Sn4Ge9C3 (space group P3m1) by DFT (PBEsol) → mass per unit volume 5.768 g/cm³, average nearest-neighbour interatomic distance 2.244 angstrom, unit-cell parameter a 3.864 angstrom, c lattice constant 25.93 angstrom, C-site bond length averaged over the 4 nearest neighbours 2.234 angstrom
ZnMgO$_2$ (space group Cm), Cm ordering, 50% unlike pairs by DFT (PBEsol) → mass per unit volume 4.261 g/cm³, average nearest-neighbour interatomic distance 1.968 angstrom, unit-cell parameter a 11.76 angstrom, cell length b 3.269 angstrom, c lattice constant 7.621 angstrom, lattice parameter β (conventional cell) 103.8 °
AlN (space group P63/mmc), started as NiAs type by DFT (PBE) → mass per unit volume 3.952 g/cm³, average nearest-neighbour interatomic distance 2.051 angstrom, unit-cell parameter a 2.855 angstrom, c lattice constant 4.881 angstrom, shortest Al nearest-neighbor distance 2.051 angstrom [measured: AlN (P63mc): density = 3.3 g/cm³ (ceramic, 99% purity)]
Au2Ta2P3Cl3 (space group Amm2) by DFT (PBE) → mass per unit volume 8.095 g/cm³, average nearest-neighbour interatomic distance 2.488 angstrom, unit-cell parameter a 9.180 angstrom, cell length b 3.209 angstrom, c lattice constant 13.30 angstrom
Cs$_4$P$_3$Br$_3$ (space group Cm) by DFT (PBE) → mass per unit volume 2.710 g/cm³, average nearest-neighbour interatomic distance 3.041 angstrom, unit-cell parameter a 12.29 angstrom, cell length b 8.734 angstrom, c lattice constant 10.41 angstrom, lattice parameter β (conventional cell) 108.6 °
ScBN$_2$ (space group C2/m) by rev-vdW-DF2 → mass per unit volume 3.782 g/cm³, average nearest-neighbour interatomic distance 1.651 angstrom, unit-cell parameter a 11.18 angstrom, cell length b 2.696 angstrom, c lattice constant 5.428 angstrom, lattice parameter β (conventional cell) 116.0 °
cubic perovskite cesium cadmium fluoride by DFT (r2SCAN) → mass per unit volume 5.555 g/cm³, average nearest-neighbour interatomic distance 2.430 angstrom, unit-cell parameter a 4.488 angstrom, F-site bond length averaged over the 2 nearest neighbours 2.244 angstrom [measured: density = 5.639 g/cm³ (perovskite (cubic), 298 K, X-ray), a = 4.47 Å]
Ga7AlAs6Sb2 (space group Pm) by DFT (PBEsol) → mass per unit volume 5.182 g/cm³, average nearest-neighbour interatomic distance 2.476 angstrom, unit-cell parameter a 9.747 angstrom, cell length b 4.079 angstrom, c lattice constant 9.750 angstrom, lattice parameter β (conventional cell) 92.86 °
fluorite-type tin dioxide by DFT (PBEsol) → mass per unit volume 7.580 g/cm³, average nearest-neighbour interatomic distance 2.205 angstrom, unit-cell parameter a 5.092 angstrom, Sn-site bond length averaged over the 8 nearest neighbours 2.205 angstrom [measured: SnO2 (cassiterite, P42/mnm): density = 6.99 g/cm³ (gem-quality mineral)]
Ga2NAs (space group R3m) by DFT (PBEsol) → mass per unit volume 5.687 g/cm³, average nearest-neighbour interatomic distance 2.090 angstrom, unit-cell parameter a 3.578 angstrom, c lattice constant 18.05 angstrom, As-site bond length averaged over the 4 nearest neighbours 2.369 angstrom
AlGa$_2$YN$_4$ (space group P3m1) by DFT (PBEsol) → mass per unit volume 5.122 g/cm³, average nearest-neighbour interatomic distance 1.961 angstrom, unit-cell parameter a 3.284 angstrom, c lattice constant 10.81 angstrom, Y-site bond length averaged over the 4 nearest neighbours 2.171 angstrom
WCo (space group R-3m) by DFT (PBEsol) → mass per unit volume 15.34 g/cm³, average nearest-neighbour interatomic distance 2.622 angstrom, unit-cell parameter a 2.676 angstrom, c lattice constant 12.71 angstrom, Co-site bond length averaged over the 12 nearest neighbours 2.649 angstrom
zinc blende aluminum phosphide, -1.2% biaxial strain parallel to (110) by DFT (PBE) → mass per unit volume 2.337 g/cm³, average nearest-neighbour interatomic distance 2.368 angstrom, shortest Al–neighbor distance in the first coordination shell 2.368 angstrom, first-shell Al bond distance (max.) 2.380 angstrom, lattice strain perpendicular to the (110) planes 0.777 % [measured: unstrained AlP (cubic, F-43m): density = 2.4 g/cm³ (300 K)]
HfTaCN (space group P3m1) by DFT (PBEsol) → mass per unit volume 13.86 g/cm³, average nearest-neighbour interatomic distance 2.251 angstrom, unit-cell parameter a 3.048 angstrom, c lattice constant 5.739 angstrom, Hf-site bond length averaged over the 6 nearest neighbours 2.302 angstrom
In2GaAs3 (space group Cm) by DFT (PBE) → mass per unit volume 5.263 g/cm³, average nearest-neighbour interatomic distance 2.568 angstrom, unit-cell parameter a 15.86 angstrom, cell length b 4.258 angstrom, c lattice constant 10.18 angstrom, lattice parameter β (conventional cell) 105.7 °
SnSe (tin selenide) (space group F-43m) by DFT (PBEsol) → mass per unit volume 4.452 g/cm³, average nearest-neighbour interatomic distance 2.882 angstrom, unit-cell parameter a 6.656 angstrom, shortest Sn nearest-neighbor distance 2.882 angstrom [measured: SnSe (orthorhombic distorted rock salt, Pnma): density = 6.18 g/cm³ (300 K)]
MoCr$_2$O$_9$ (space group P4/mmm) by DFT-LDA → mass per unit volume 3.962 g/cm³, average nearest-neighbour interatomic distance 1.799 angstrom, unit-cell parameter a 3.646 angstrom, c lattice constant 10.84 angstrom, Cr-site bond length averaged over the 6 nearest neighbours 1.804 angstrom
ZrSiO4 (space group P2) by DFT (PBE) → mass per unit volume 2.701 g/cm³, average nearest-neighbour interatomic distance 1.723 angstrom, unit-cell parameter a 6.128 angstrom, cell length b 5.641 angstrom, c lattice constant 9.780 angstrom, lattice parameter β (conventional cell) 90.55 ° [measured: ZrSiO4 (zircon, I41/amd): density = 4.65 g/cm³]
ZnSnTe$_2$ (space group Pmmn), external pressure of 4 GPa by rev-vdW-DF2 → mass per unit volume 7.098 g/cm³, average nearest-neighbour interatomic distance 2.895 angstrom, Zn-site bond length averaged over the 3 nearest neighbours 2.830 angstrom
InAl2 (space group P-3m1) by DFT (PBEsol) → mass per unit volume 4.774 g/cm³, average nearest-neighbour interatomic distance 2.882 angstrom, unit-cell parameter a 3.034 angstrom, c lattice constant 14.73 angstrom, In-site bond length averaged over the 12 nearest neighbours 3.163 angstrom
LiCu<sub>2</sub>SbI<sub>6</sub> (space group P4/m) by DFT (PBE) → mass per unit volume 4.420 g/cm³, average nearest-neighbour interatomic distance 2.971 angstrom, unit-cell parameter a 8.366 angstrom, c lattice constant 5.460 angstrom, Cu-site bond length averaged over the 4 nearest neighbours 3.277 angstrom
SnMoTe$_4$ (space group P-6m2) by rev-vdW-DF2 → mass per unit volume 7.168 g/cm³, average nearest-neighbour interatomic distance 2.918 angstrom, unit-cell parameter a 3.610 angstrom, c lattice constant 14.88 angstrom, Sn-site bond length averaged over the 6 nearest neighbours 3.090 angstrom
Al$_2$Ni (space group I4/mmm) by DFT (PBE) → mass per unit volume 4.614 g/cm³, average nearest-neighbour interatomic distance 2.550 angstrom, unit-cell parameter a 3.185 angstrom, c lattice constant 7.996 angstrom, Ni-site bond length averaged over the 8 nearest neighbours 2.584 angstrom
Hg2GeSe4 (space group Aem2) by DFT-LDA → mass per unit volume 7.424 g/cm³, average nearest-neighbour interatomic distance 2.472 angstrom, unit-cell parameter a 7.933 angstrom, cell length b 7.883 angstrom, c lattice constant 11.30 angstrom [measured: Hg2GeSe4 (tetragonal, low-temperature modification, I-4): density = 7.179 g/cm³ (calculated from X-ray cell)]
Al$_2$O$_3$ (alumina) (space group R-3m) by DFT (PBE) → mass per unit volume 1.372 g/cm³, average nearest-neighbour interatomic distance 1.689 angstrom, unit-cell parameter a 5.850 angstrom, Al-site bond length averaged over the 3 nearest neighbours 1.689 angstrom [measured: Al2O3 (phase not stated): density = 4 g/cm³ (300 K)]
Sn$_5$C$_3$Ge$_2$ (space group P3m1) by DFT (PBEsol) → mass per unit volume 6.370 g/cm³, average nearest-neighbour interatomic distance 2.356 angstrom, unit-cell parameter a 3.545 angstrom, c lattice constant 18.55 angstrom, Sn-site bond distance averaged over the first neighbor shell 2.371 angstrom
BiBa$_2$SbO$_6$ (space group P4/mmm) by DFT (PBEsol) → mass per unit volume 7.362 g/cm³, average nearest-neighbour interatomic distance 2.282 angstrom, unit-cell parameter a 4.298 angstrom, c lattice constant 8.564 angstrom, Sb-site bond length averaged over the 2 nearest neighbours 2.010 angstrom
MoRuSi (space group P-62m) by DFT (PBEsol) → mass per unit volume 9.020 g/cm³, average nearest-neighbour interatomic distance 2.438 angstrom, unit-cell parameter a 6.136 angstrom, c lattice constant 3.813 angstrom, Mo-site bond length averaged over the 15 nearest neighbours 2.882 angstrom
SnGe$_2$Se$_3$ (space group C2/m) by DFT (PBE) → mass per unit volume 5.678 g/cm³, average nearest-neighbour interatomic distance 2.834 angstrom, unit-cell parameter a 21.28 angstrom, cell length b 4.094 angstrom, c lattice constant 7.132 angstrom, lattice parameter β (conventional cell) 109.4 °
NiNbGe$_2$Si$_2$ (space group C2) by DFT (PBEsol) → mass per unit volume 6.749 g/cm³, average nearest-neighbour interatomic distance 2.610 angstrom, unit-cell parameter a 4.756 angstrom, cell length b 8.105 angstrom, c lattice constant 5.095 angstrom, lattice parameter β (conventional cell) 117.8 °
AgTaO3 (space group Pm-3m), +1.5% biaxial strain in the (001) plane by DFT (PBEsol) → mass per unit volume 8.815 g/cm³, average nearest-neighbour interatomic distance 2.152 angstrom, shortest O–neighbor distance in the first coordination shell 1.966 angstrom, first-shell O bond distance (max.) 2.008 angstrom, lattice strain perpendicular to the (001) planes -0.644 % [measured: unstrained AgTaO3 (perovskite type): density = 9.244 g/cm³ (X-ray cell volume)]
TaSi$_3$C$_4$ (space group Pm) by DFT (PBEsol) → mass per unit volume 4.168 g/cm³, average nearest-neighbour interatomic distance 1.814 angstrom, unit-cell parameter a 6.477 angstrom, cell length b 2.786 angstrom, c lattice constant 7.528 angstrom, lattice parameter β (conventional cell) 113.3 °